Simulation summary

| formula | space group | case | functional | remark | result | experiment |
|---|---|---|---|---|---|---|
| ScZr4TiGe4 | P4/m | on the lattice of ScZr4TiSi4 | HISS+SOC | - | calculated energy gap 0.0 eV | - |
| Ge4 O9 Pb1 | C2, monoclinic | - | HSE06 hybrid DFT | - | calculated direct gap E<sub>g</sub>,dir 5.401 eV; G<sub>H</sub> 51.31 GPa; E<sub>Hill</sub> 133.8 GPa; Poisson's ratio (Voigt–Reuss–Hill average) 0.303; polycrystalline longitudinal elastic wave velocity v<sub>l</sub> 5.530 km/s; transverse sound velocity v<sub>t</sub> of the polycrystalline aggregate 2.938 km/s | - |
| Ag1 C2 N3 | Pnma, orthorhombic | -3% (001) biaxial strain | Hartree-Fock | - | calculated energy gap 11.9 eV | - |
| C<sub>10</sub>H<sub>14</sub>MgN<sub>4</sub>O<sub>8</sub> | P-1, triclinic | under 1 GPa | r2SCAN+D3(BJ) | doubtful | hole effective mass (harmonic mean over directions) 9.075 m₀ | - |
| Ag1 Cd2 Sb1 Se4 | Cm, monoclinic | - | mBJ | - | calculated energy gap 1.5 eV | - |
| Zr<sub>5</sub>Al<sub>4</sub> intermetallic | P6<sub>3</sub>/mcm, hexagonal | - | r2SCAN meta-GGA | - | a 8.442 Å; cell parameter along the c axis 5.792 Å; volumetric mass density 5.241 g/cm³; ⟨d<sub>NN</sub>⟩ 2.857 Å | a = 8.447, c = 5.81 Å |
| NiCuAl | Imma | - | MACE-MPA-0 (machine-learned potential) | without LO-TO splitting | highest phonon wavenumber at q = 0 (without LO–TO splitting) 398 1/cm | - |
| rubidium indium bismuth iodide Rb2InBiI6 | #225 | - | PET-OMat-S (machine-learned potential) | - | cell volume per atom 52 Å^3/atom | - |